DFT results

| formula | space group | system | method | remark | result | measured |
|---|---|---|---|---|---|---|
| intermetallic TiCu₂Al | Fm-3m, cubic | - | SevenNet-0 (machine-learned potential) | - | formation energy per atom -0.31 eV per atom | - |
| ordered PdIrSi₀.₇₅Ge₀.₂₅ | I4mm, tetragonal | - | HISS | - | V/N 15.0 Å³/atom | - |
| Ba₂Bi₂O₅ (barium bismuth oxide) | Ima2, orthorhombic | - | DD-r2SCANH | - | calculated lowest direct band-gap energy E_dir 2.981 eV | - |
| C₂H₆Hg₂O₆S₂ | C2/c, monoclinic | at 3 GPa | r2SCAN+D3(BJ) | - | calculated lowest direct band-gap energy E_dir 3.533 eV | - |
| BaPrAlO₄ (barium praseodymium aluminum oxide) | Cmcm, orthorhombic | - | PBEsol+SOC | - | highest spin magnetic moment among all atomic sites 1.861 μ_B; largest magnitude of the atomic orbital moment μ_L 1.432 μ_B; ΔE vs. I4mm order 19.25 meV per atom | - |
| intermetallic Sc₄IrCo₃ | P4/mmm, tetragonal | - | DFT-PBEsol | - | V/N 15.0 Å³/atom | - |
| C₁₄H₄Br₁₀ | P-1, triclinic | at 1 GPa | r2SCAN+D3(BJ) | - | V/N 16.3 Å³/atom | C14H4Br10 (P-1) at ambient pressure: volume 17.65 Å³/atom (273 K, diffraction) |
| Li₂NbVTe₄ (lithium niobium vanadium telluride) | P-6m2, hexagonal | - | r2SCAN-L | - | formation energy per atom -0.65 eV per atom | - |
| CrMoN₂ (chromium molybdenum nitride) | Cm, monoclinic | - | hybrid DFT (HSE06) | - | calculated E_gap 0.00 eV | - |
| ScB₂N₃ | P6₃/m, hexagonal | on the lattice of AlB2N3 | DFT (LDA) | - | calculated E_gap 1.67 eV | - |
| sulphur (S) | Cmme, orthorhombic | - | HSE06+D3 | - | calculated lowest direct band-gap energy E_dir 1.982 eV; reciprocal of the direction-averaged inverse hole effective mass 0.810 mₑ | - |
| ScMnF₅ (scandium manganese fluoride) | C2/c, monoclinic | - | DFT-PBEsol | doubtful | reciprocal of the direction-averaged inverse hole effective mass 2.249 mₑ | - |